How well do first-principles methods describe AgTeO2(NO3) (Pbcn)?

### Volume
| source | value | notes |
|---|---|---|
| r²SCAN+rVV10 | 12.72 Å³/atom | calculated |
| r2SCAN | 13.11 Å³/atom | calculated |
| expt. | 13.16 Å³/atom | diffraction |